[a learned potential, at 300 K with vibrations, on a structure that the potential relaxed and DFT didn't] tetragonal Cs2BaBr4 (space group I-42d, No. 122): finite-temperature volume V at 300 K (MLIP, vibrations included) = 39.04 Å^3/atom
[DFT (r2SCAN)] monoclinic RbAgCuF5 (space group C2/c, No. 15): volume = 15.3 Å^3/atom
[DFT (r2SCAN)] monoclinic BaCrTiF7 (space group Cc, No. 9): enthalpy of formation = -3.54 eV atom⁻¹
[HSE06+D3] CdInGaS4 (space group R3m): volume = 22.3 Å^3/atom; vs measured: CdInGaS4 (P3m1): volume = 24.13 Å³/atom (diffraction)
[DFT (r2SCAN)] tetragonal Fe2Co4B3 (space group I4/mcm, No. 140): volume = 8.8 Å^3/atom
[DFT (r2SCAN)] tetragonal Ba2HfTcO6 (space group P4/mmm, No. 123): mass per unit volume = 7.75 g cm⁻³, energy relative to competing phases = 8 meV/atom, cohesive energy = 6.40 eV atom⁻¹
[DFT-PBE] W2MnB6 (space group Cmcm): shear modulus G = 228.6 GPa, E = 541 GPa
[r2SCAN+rVV10] tetragonal CsTl2I2Cl (space group I4/mmm, No. 139): volume = 41.7 Å^3/atom
[r2SCAN+rVV10] CsMnF4 (space group P4/n): enthalpy of formation = -3.06 eV atom⁻¹
[DFT (r2SCAN)] MnFeSe2 (space group I-42d): enthalpy of formation = -0.61 eV atom⁻¹
[DFT (r2SCAN)] cubic PdZn (space group P2_13, No. 198), NM calculation: volume = 14.4 Å^3/atom; vs measured: PdZn (P4/mmm): volume = 14.06 Å³/atom (diffraction)
[DFT (r2SCAN)] tetragonal Ta2NbAu (space group P4_2/mmc, No. 131): enthalpy of formation = -0.09 eV atom⁻¹
[r2SCAN+rVV10] Cs3Au2I (space group Cmmm): volume = 40.5 Å^3/atom
[DFT (r2SCAN)] cubic MgMnNi4 (space group F-43m, No. 216): enthalpy of formation = -0.17 eV atom⁻¹
[DFT (r2SCAN)] tetragonal MnPdAs (space group P4/nmm, No. 129): largest atom-resolved magnetic moment = 4.04 μB, μ_0M_s = 0.96 T, absolute DOS spin polarization at EF = 83 %, energetic preference for ferromagnetism over the lowest-lying alternative ordering = 60.4 meV per magnetic atom
[DFT (r2SCAN)] rhombohedral Y2Fe6Co9Al2 (space group R-3m, No. 166): largest atom-resolved magnetic moment = 2.86 μB, μ_0M_s = 1.36 T, absolute DOS spin polarization at EF = 48 %, energetic preference for ferromagnetism over the lowest-lying alternative ordering = 159 meV per magnetic atom